Calculated properties

C5NbSi5Sn (No. 6); SevenNet-l3i5 (machine-learned potential); average volume per atom 13.4 A^3/atom
ordered Si0.5Ge0.5 (No. 51), biaxial ε∥ = +2.4%, (100) plane; MACE-MPA-0 (machine-learned potential); average volume per atom 22.4 A^3/atom
C7Ta5W2 (No. 166); r²SCAN; average volume per atom 10.9 A^3/atom
Al3Cr12Hf (No. 123); GGA-PBE; average volume per atom 13.5 A^3/atom
KH2PO3Te (Cm); SCAN; average volume per atom 16.3 A^3/atom
KO6ScSn2 (No. 123); SevenNet-l3i5 (machine-learned potential); average volume per atom 13.2 A^3/atom
B1 zinc oxide, biaxial ε∥ = +3%, (001) plane; PET-OMAD-S (machine-learned potential); average volume per atom 10.0 A^3/atom; vs observed: unstrained ZnO (P63mc): volume 11.90 Å³/atom (293 K, diffraction)
BaSr2Sn3O9 (P4/mmm), +0.8% biaxial strain in the (001) plane; PET-OMAD-S+D3(BJ) (machine-learned potential); average volume per atom 13.5 A^3/atom
Co2FeSi6 (No. 164), uniaxial strain ∥ [0001]: -2%; PET-OMat-S (machine-learned potential); average volume per atom 12.8 A^3/atom
trigonal tellurium (No. 152), uniaxial strain ∥ [11-20]: -1.5%; r²SCAN; average volume per atom 35.9 A^3/atom; vs observed: unstrained Te (P3121): volume 33.94 Å³/atom (diffraction)
Ta2W (No. 164); PET-OMat-S (machine-learned potential); average volume per atom 17.5 A^3/atom
CaF2-type platinum dialuminide, biaxial ε∥ = -1%, (001) plane; PET-OMAD-S (machine-learned potential); average volume per atom 16.9 A^3/atom; vs observed: unstrained PtAl2 (Fm-3m): volume 17.20 Å³/atom (diffraction)
MgCAg3 (Pm-3m); GGA-PBE; average volume per atom 16.5 A^3/atom
Cu2NiSe3 (No. 187), P = 3 GPa; GGA-PBE; average volume per atom 19.2 A^3/atom
AgBaGeLiSe4 (No. 82); WC; average volume per atom 25.8 A^3/atom
NbPtSe2Te2 (No. 156); PBE+D3(BJ); average volume per atom 22.8 A^3/atom
HgZnTe2 (P3m1), +0.5% uniaxial strain along [0001]; PET-OMat-S (machine-learned potential); average volume per atom 33.2 A^3/atom
Ge2PbSn (No. 115), biaxial ε∥ = -1.5%, (110) plane; MACE-MPA-0 (machine-learned potential); average volume per atom 30.0 A^3/atom
W3Mo2 (Fmmm), -1% biaxial strain in the (001) plane; EAM (force field); average volume per atom 15.6 A^3/atom
Ta2Se5 (Cmmm), at 2 GPa; SevenNet-l3i5 (machine-learned potential); average volume per atom 26.9 A^3/atom
MgAu3 (Cmmm); PET-OMAD-S (machine-learned potential); average volume per atom 16.8 A^3/atom; vs observed: MgAu3 (Cmcm): volume 16.92 Å³/atom (diffraction)
rocksalt gallium nitride (No. 225); GGA-PBE; average volume per atom 9.8 A^3/atom; vs observed: GaN (P63mc): volume 11.52 Å³/atom (diffraction)
CoNiRu2 (No. 187); GGA-PBEsol; average volume per atom 11.9 A^3/atom
BiGe2S5V (No. 156), P = 3 GPa; rVV10; average volume per atom 20.6 A^3/atom
Ba2SrTi3O9 (Cm); r²SCAN; average volume per atom 12.6 A^3/atom
Sr2HfSnO6 (C2/m), at 12 GPa; GGA-PBE; average volume per atom 12.9 A^3/atom
Al2Ge2Te5 (No. 164), biaxial ε∥ = +1.2%, (0001) plane; rev-vdW-DF2; average volume per atom 27.7 A^3/atom
CeS6Sr2W (No. 123), P = 4 GPa; GGA-PBEsol; average volume per atom 23.2 A^3/atom
L12 LuPt3 (No. 221); GGA-PBEsol; average volume per atom 16.1 A^3/atom; vs observed: volume 16.33 Å³/atom (diffraction)
Cd3MgTe6Zn2 (No. 156), biaxial ε∥ = -1%, (0001) plane; GGA-PBEsol; average volume per atom 31.6 A^3/atom
AgAl (No. 59), biaxial ε∥ = +1.2%, (010) plane; GGA-PBE; average volume per atom 17.0 A^3/atom; vs observed: unstrained AgAl (R-3m): volume 17.18 Å³/atom (diffraction)
face-centered cubic platinum; MEAM (force field); average volume per atom 15.0 A^3/atom; vs observed: volume 15.08 Å³/atom (diffraction)